Al6Si5 (No. 167) was studied in MACE-MPA-0 (machine-learned potential), where its mean atomic volume equals 19.3 A^3/atom. Ag (Im-3m) was studied in GGA-PBEsol, where its mean atomic volume equals 16.7 A^3/atom. Experiment gives Ag (Fm-3m) a volume of 17.05 Å³/atom (293 K, diffraction). La4BiS7 (No. 115) (at 3 GPa) was studied in DFT-LDA, where its mean atomic volume equals 21.8 A^3/atom. O3-sodium cobalt oxide was studied in r2SCAN meta-GGA, where its mean atomic volume equals 9.3 A^3/atom. Within SevenNet-l3i5 (machine-learned potential), IrCo4NiGa2 (No. 166) is found to have a mean atomic volume of 12.0 A^3/atom. rock-salt calcia (under biaxial strain of -2.4% in the (110) plane) was studied in MACE-MPA-0 (machine-learned potential), where its mean atomic volume equals 13.6 A^3/atom. Experiment gives unstrained CaO (Fm-3m) a volume of 13.95 Å³/atom (298 K, diffraction). NbPd2 (No. 71) was studied in r2SCAN meta-GGA, where its mean atomic volume equals 15.6 A^3/atom. Pd3Te8 (R-3) (at 4 GPa) was studied in r2SCAN meta-GGA, where its mean atomic volume equals 24.3 A^3/atom. Co3Pt2Al3 (No. 166) was studied in EAM (force field), where its mean atomic volume equals 13.2 A^3/atom. Within rev-vdW-DF2, TaWS2Te2 (No. 156) (under biaxial strain of -2.4% in the (0001) plane) is found to have a mean atomic volume of 21.1 A^3/atom. Within GGA-PBEsol, MnCo3Ga2 (No. 164) is found to have a mean atomic volume of 11.4 A^3/atom. Within PET-OMat-S (machine-learned potential), VMnCo4Ga2 (No. 166) is found to have a mean atomic volume of 11.9 A^3/atom. CaAgAs (No. 186) was studied in SCAN (remark: doubtful: this method may have relaxed the cell to another structure than the given one), where its mean atomic volume equals 22.2 A^3/atom. In the lab, CaAgAs (P-62m) shows a volume of 21.32 Å³/atom (diffraction). Within SOGGA, MnIrCoSn (F-43m) is found to have a mean atomic volume of 14.1 A^3/atom. Within PET-OMat-S (machine-learned potential), FeCo3Ni3 (No. 107) is found to have a mean atomic volume of 10.9 A^3/atom. Within PET-MAD-S 1.6 (machine-learned potential), ZrTiSi2 (Pmm2) is found to have a mean atomic volume of 16.6 A^3/atom. Within GGA-PBEsol, CuAlSiO4 (No. 82) is found to have a mean atomic volume of 11.9 A^3/atom. thortveitite-type YDS was studied in MACE-MPA-0 (machine-learned potential), where its mean atomic volume equals 13.5 A^3/atom. When Y2Si2O7 (C2/m) is measured, the volume is 12.92 Å³/atom (280 K, diffraction). Within r2SCAN-L, Zr4CrAlN2 (No. 187) (remark: doubtful) is found to have a mean atomic volume of 15.7 A^3/atom. Ca6Sc2O (No. 225) was studied in HISS, where its mean atomic volume equals 31.6 A^3/atom. Ga2Al2NAs3 (No. 115) was studied in r2SCAN meta-GGA, where its mean atomic volume equals 19.5 A^3/atom. Zn3Hg2S4Se (I-4m2) was studied in Stillinger-Weber (force field), where its mean atomic volume equals 22.3 A^3/atom. Na2TlNbO4 (I-42m) (+2% biaxial strain in the (110) plane) was studied in r2SCAN meta-GGA, where its mean atomic volume equals 16.7 A^3/atom. Ga2AlN2P (Imm2) (+1% biaxial strain in the (010) plane) was studied in r2SCAN meta-GGA, where its mean atomic volume equals 13.9 A^3/atom. Within r2SCAN meta-GGA, Sc5AlN6 (No. 123) is found to have a mean atomic volume of 11.0 A^3/atom. NiAg2CuSn4 (No. 12) was studied in HISS, where its mean atomic volume equals 20.3 A^3/atom. Within EDIP (force field), 8H-SiC (P63mc) (-0.8% biaxial strain in the (11-20) plane) is found to have a mean atomic volume of 10.3 A^3/atom. As measured, unstrained SiC (8-layer polytype, P63mc) has a volume of 10.34 Å³/atom (diffraction). Within PET-OMat-S (machine-learned potential), Ti2Fe7 (Fmmm) is found to have a mean atomic volume of 12.4 A^3/atom. KNiGaF6 (No. 149) was studied in GGA-PBEsol, where its mean atomic volume equals 15.0 A^3/atom. Within MACE-MPA-0 (machine-learned potential), SrCu3O4 (No. 65) is found to have a mean atomic volume of 13.8 A^3/atom. Within GGA-PBEsol, PtCo3Al4 (P4/mmm) (+0.75% uniaxial strain along [110]) is found to have a mean atomic volume of 12.1 A^3/atom. Within r2SCAN-L, CoPt (R-3m) (at 10 GPa) is found to have a mean atomic volume of 13.0 A^3/atom. In experiments on CoPt (P4/mmm) at ambient pressure, the volume is 13.34 Å³/atom (diffraction).